DFT results

monoclinic Li₃TaO₄ [P2/c, no. 13]; HSE06; calculated band gap: 6.23 eV [measured: Li3TaO4 (alloy, Fm-3m): band gap = 4.65 eV]
cubic Mg₃₂C₁₅As [Im3̄m, no. 229]; r2SCANh; formation energy: 0.15 eV per atom
triclinic Ca₃V₂O₈ [P1̄, no. 2], nonmagnetic calculation; r2SCAN; volume: 12.6 Å³ per atom
stannite-type CuZn₂GaS₄; r2SCAN; formation energy: -0.85 eV per atom
ZrCuSiAs-type LaZnAsO; r2SCAN; formation energy: -2.09 eV per atom
RuTaO4 [I41md]; r2SCAN; volume: 11.2 Å³ per atom
monoclinic Li₄Ca₃Si₂N₆ [C2/m, no. 12]; r2SCAN; calculated band gap: 2.77 eV
Sc15ZrMo8O48 [P1]; r2SCAN (remark: the magnetic order is undecided); largest atomic moment: 0.48 μB; magnetisation: 0.01 T; lead of parallel spins over the best other order: 0.0 meV per magnetic atom
tetragonal NaInTe₂ [I4/mcm, no. 140]; the study of doping limits (r2SCAN+rVV10, against HSE06's band edges); n-type doping limit below the conduction-band bottom: 0.162 eV; p-type doping limit above the valence-band top: -0.11 eV
orthorhombic ordered MnCoGe₀.₅Si₀.₅ [Pmc2₁, no. 26]; r2SCAN; shear modulus: 78 GPa; Young's modulus: 203 GPa
tetragonal ordered Ag₂In₀.₁₂₅Al₀.₈₇₅BO₄ [I4̄, no. 82]; HSE06; net magnetic moment: 0.00 μB per atom
Ti3AlC2 [P63/mmc], dilute Y solute; r2SCAN; heat of solution of Y: 0.71 eV; heat of solution of Y at saturation: 1.21 eV; change of volume by one atom of Y: 11.0 Å³
rhombohedral NaNdO₂ [R3̄m, no. 166]; r2SCAN; formation energy: -2.85 eV per atom
tetragonal CePd₅Al₂ [I4/mmm, no. 139]; r2SCAN; density: 9.30 g/cm³; energy above competing phases: -12 meV/atom; cohesive energy: 4.85 eV/atom; states at Fermi level: 0.54 per eV per atom
6H-RbMgF₃; a hybrid's calculation of manganese's light (HSE06 ΔSCF on r2SCAN+U's structure, scaled to measurement); energy of Mn²⁺'s emission: 2.207 eV
PrAsO3 [P21/m]; HSE06 (remark: 4f levels left out); calculated least direct gap: 3.93 eV; calculated band gap with spin-orbit coupling: 3.93 eV